Calculated properties

1. MgCd2ZnO4 (P3m1), neutral Cd-on-Mg antisite, 32-atom cell, from the pure elements: SevenNet-l3i5 (machine-learned potential) energy of formation 3.1 eV
2. orthorhombic Ni$_{2}$CuSn (Cmcm): revPBE near-Fermi-level density of states (DOS, window half-width ≈ 0.2 eV) 0.556 states/eV per atom
3. tetragonal SnSi$_{2}$(101) (I4$_{1}$/amd), 8.0 Å film, hydrogen-capped: AM05 (remark: doubtful: it includes the strain energy of another functional's geometry) surface energy referenced to the bulk and molecular H$_{2}$ 0.138 J/m2
4. anti-NiAs-type NbN(11-20), 8.9 Å film: PBE mean nearest-neighbour (NN) spacing 2.121 Å, film thickness measured between the outermost atomic centers 7.422 Å, smallest interatomic separation 2.025 Å
5. orthorhombic Al$_{2}$BN$_{3}$(100) (Cmc2$_{1}$), 4.5 Å film: PBE E$_{vac}$ − E$_{VBM}$ 4.5 eV
6. monoclinic Cd$_{2}$Mg$_{5}$Hg$_{3}$S$_{8}$TeSe (Pm): r2SCANh (remark: doubtful: it includes the strain energy of another functional's geometry) excess enthalpy over a mechanical mixture of Pm Cd$_{2}$Hg$_{8}$S$_{8}$TeSe and Pm Cd$_{2}$Mg$_{8}$S$_{8}$TeSe 7.141 meV per atom
7. TaCoSb (F-43m), (110) surface, 4.2 Å film: PET-OMat-S (machine-learned potential) surface energy γ 1.2 J/m2
8. hexagonal BaS (P6$_{3}$/mmc): PBEsol cell volume per atom 32 Å3/atom; vs experiment: BaS (Fm-3m): volume = 32.58 Å³/atom (diffraction)
9. cubic TiNbCo$_{4}$ (F-43m), neutral Co$_\text{Ti}$, 24-atom cell, from the pure elements: PET-OMat-S (machine-learned potential) energy of formation 1.1 eV
10. Ga2TeSe (R3m), sheet, 3 layers: HSE06@PBE (remark: doubtful) E$_{vac}$ − E$_{VBM}$ 4.8 eV
11. AlF$_{3}$, sheet: r2SCAN highest Gamma-point phonon wavenumber of the calculated cell 758.6 cm-1
12. orthorhombic Co$_{2}$NiSi$_{6}$(110) (Immm), 12.2 Å film: LDA mean nearest-neighbour (NN) spacing 2.272 Å, film thickness measured between the outermost atomic centers 10.51 Å, smallest interatomic separation 2.250 Å
13. trigonal Hf$_{2}$ZrC$_{3}$ (P-3m1), P$_\text{C}$ (next to 3 Hf and 3 Zr), 1 in 12: r2SCAN ΔE$_{sub}$ 0.5 eV
14. orthorhombic NbW$_{2}$MoSe$_{8}$ (Pmm2), neutral Nb$_\text{i}$, 24-atom cell: PBE+D3(BJ) (remark: doubtful) near-Fermi-level density of states (DOS, window half-width ≈ 0.4 eV) 0.426 states/eV per atom
15. RuCuAl4 (R-3m), (11-20) surface, 6.1 Å film: PBE work function Φ 4.5 eV
16. orthorhombic ZrTiGe$_{2}$Si$_{2}$(110) (F222), 4.4 Å film: PBE work function Φ 3.6 eV
17. orthorhombic Hf$_{4}$ZrN$_{5}$ (Immm): LDA near-Fermi-level density of states (DOS, window half-width ≈ 0.4 eV) 0.297 states/eV per atom
18. trigonal Cu$_{2}$InScO$_{4}$(11-20) (P-3m1), 4.9 Å film: HSE06 theoretical band-gap energy 1.6 eV
19. monoclinic In$_{3}$GaTe$_{2}$Se$_{2}$(100) (C2), 4.1 Å film: PBEsol CBM depth below vacuum 4.0 eV
20. monoclinic MgCd$_{2}$Zn$_{3}$O$_{6}$ (C2): MACE-MPA-0 (machine-learned potential) compression modulus 108 GPa
21. Al2PAs (Cm), (010) surface, 11.9 Å film: PET-OMAD-S (machine-learned potential) surface energy γ 0.9 J/m2
22. stishovite (SiO2) (P42/mnm), (001) surface, 6.7 Å film: PBE mean nearest-neighbour (NN) spacing 1.718 Å, film thickness measured between the outermost atomic centers 5.653 Å, smallest interatomic separation 1.669 Å
23. orthorhombic Ca$_{2}$PtZn(010) (Amm2), 4.2 Å film: PBE mean nearest-neighbour (NN) spacing 2.701 Å, film thickness measured between the outermost atomic centers 3.083 Å, smallest interatomic separation 2.538 Å
24. tetragonal LiSc(100) (P4/nmm), 8.0 Å film: r2SCAN near-Fermi-level density of states (DOS, window half-width ≈ 0.2 eV) 1.124 states/eV per atom
25. trigonal Al$_{2}$PSb(11-20) (P3m1), 6.1 Å film: HSE06@PBE E$_{vac}$ − E$_{VBM}$ 5.4 eV
26. trigonal HfSiC$_{2}$ (P3m1): PET-MAD-S 1.6+D3(BJ) (machine-learned potential) lowest zone-center optical phonon frequency (negative if imaginary) 46.16 cm-1
27. trigonal MgZnO$_{2}$(11-20) (P3m1), 9.8 Å film: PBEsol+U (remark: doubtful: it includes the strain energy of another functional's geometry) surface energy γ 1.3 J/m2
28. rock-salt BaO(001), 11.0 Å film: PBEsol E$_{vac}$ − E$_{VBM}$ 3.1 eV; vs experiment: BaO (Fm-3m): ionisation energy = 5 eV (photoemission threshold)
29. rhombohedral Cs$_{2}$Al$_{2}$S$_{3}$O (R-3m): PBE average ε$_{∞}$ 3.706, polarization-averaged long-wavelength refractive index 1.925, Δn (n$_{e}$ − n$_{o}$) -0.150
30. tetragonal HfCoNiSi$_{2}$(100) (I-4m2), 5.6 Å film: PBE work function Φ 4.6 eV
31. marcasite-type OsP2 (Pnnm), (010) surface, 8.8 Å film: WC (remark: doubtful: it includes the strain energy of another functional's geometry) surface energy γ 2.1 J/m2
32. orthorhombic GaAl$_{2}$As$_{3}$(100) (Imm2), 4.1 Å film: PBE E$_{vac}$ − E$_{VBM}$ 5.5 eV